Calculated properties

Within DFT-PBEsol, CsRb2CdF5 (space group No. 71) is found to have a V/N of 21 Å^3/atom.
Sn3Ti2Se7Te3 (space group No. 156) was studied in rev-vdW-DF2, where its V/N equals 26 Å^3/atom.
Within DFT-r2SCAN, Yb2PdPtSb2 (space group No. 115) is found to have a V/N of 24 Å^3/atom.
Within HSE06+D3, C10H10Cl2CdN6O2 (space group No. 2) (ε_biax = +2.4% in the (001) plane) is found to have a V/N of 11 Å^3/atom.
Within optB88-vdW, PbMn2F6 (space group No. 162) (AFM stacking of FM (11-20) layers) is found to have a V/N of 16 Å^3/atom.
Within DFT-r2SCAN, Cu3SbS4 (space group No. 215) (ε_biax = -2% in the (110) plane) is found to have a V/N of 21 Å^3/atom. In the lab, unstrained Cu3SbS4 (I-42m) shows a volume of 19.49 Å³/atom (diffraction).
BaLaNO (space group No. 160) (ε_biax = -2.4% in the (0001) plane) was studied in MACE-MPA-0 (machine-learned potential), where its V/N equals 19 Å^3/atom.
Xe (space group P63/mmc) (at 6 GPa) was studied in r2SCAN+D3(BJ), where its V/N equals 39 Å^3/atom.